Crystal	Symmetry	Method	Modulus of elasticity in shear [GPa]	Young's modulus [GPa]	Poisson's ratio ν	Density ρ [g/cm^3]	Bulk modulus of elasticity [GPa]	A_U	observed
Sn1 Y1 Zn1	P6_3/mmc	r2SCAN	49.0	119	0.22	6.53	68.2	0.44	-
Au1 Ba1 Ca2 Sr1	P4/mmm	r2SCAN	12.4	31.3	0.26	3.82	21.6	0.29	-
CuMnGaSe3	Cm	r2SCAN	23.1	61.8	0.33	5.15	62.4	0.85	-
B1 Nb2 P1	P6_3/mmc	r2SCAN	144	352	0.22	6.67	212	0.44	-
Co1 Ge1 O6 Te1	P-31c	r2SCAN+U	74.5	193	0.29	6.08	143	0.60	-
Ge2 Rh1 Ru1 Sr1	I-4m2	r2SCAN	59.9	147	0.23	7.58	85.0	0.48	-
Ca1 Cu3 Ga2 O12 Ta2	Pn-3	r2SCAN	111	286	0.28	7.40	221	0.02	-
Ge3 Ir2 Ru1 Sc3	Amm2	r2SCAN	92.1	234	0.27	9.47	170	0.11	-
ZnC2O4 (zinc(II) oxalate)	P2_1/c	r2SCAN	35.2	87.0	0.24	3.50	39.9	3.5	-
Al1 Pt2 Y6	Immm	r2SCAN	29.1	76.3	0.31	6.65	66.1	0.06	-
C4H16Cl2CuN4O8	P-1	r2SCAN+rVV10	8.2	21.3	0.30	2.07	16.9	1.8	-
H5 Os1 Y1	Cmcm	r2SCAN	52.0	131	0.26	7.75	91.9	0.57	-
In1 Ni1 Ti1 Zn1	F-43m	r2SCAN	41.7	113	0.36	7.93	134	2.5	-
B2 Co5 Si1 Zn2	P4/mbm	r2SCAN	124	317	0.28	8.06	238	0.11	-
Li2PtF6 (lithium hexafluoroplatinate(IV))	P4_2/mnm	r2SCAN	27.1	70.2	0.29	5.50	56.8	1.8	Li2PtF6 (Na2SnF6 type, P21/c): density = 5.41 g/cm³ (X-ray)
F6 Li1 Mn1 V1	P321	r2SCAN+U	36.3	95.2	0.31	3.70	84.3	0.50	density = 3.705 g/cm³ (trigonal, LiMnGaF6 type, X-ray density)
gamma-iron(III) oxyhydroxide	Cmc2_1	r2SCAN+U+rVV10	51.4	132	0.28	4.01	89.6	2.4	density = 3.961 g/cm³ (lepidocrocite, X-ray); FeO(OH) (Pnma): bulk modulus = 112.3 GPa (powder, energy-dispersive XRD in a multi-anvil press to 7.5 GPa)
TmPt2Sn	P63/mmc	r2SCAN	55.6	148	0.33	14.3	147	0.08	-
Ca1 La1 S4 Sr2	P2/m	r2SCAN+rVV10	40.2	99.7	0.24	3.93	64.1	0.89	-
Ag1 Ga5 Mg6	Cmmm	r2SCAN	25.3	66.2	0.31	4.54	57.0	0.28	-
Al3 Zr2	Fdd2	r2SCAN	75.4	186	0.23	4.70	115	0.18	density = 4.7 g/cm³ (X-ray density)
Cu3 S3 Sr1	R-3	r2SCAN	28.1	74.0	0.32	4.64	67.3	0.57	-
SmNiSi3	Cmmm	r2SCAN	92.9	223	0.20	5.82	124	0.10	-
LaHfNbN3	P21/m	r2SCAN	119	303	0.27	9.44	221	0.29	-